{"compound": "B2 indium monotelluride", "system": "at 1.5 GPa", "method": "HSE06", "atomic volume [Å^3/atom]": 27.2, "measured": "InTe (Fm-3m) at ambient pressure: volume 29.22 Å³/atom (diffraction)"}
{"compound": "lead tetragermanate", "space_group": "C2", "method": "r2SCAN", "atomic volume [Å^3/atom]": 12.7, "measured": "volume 12.59 Å³/atom (diffraction)"}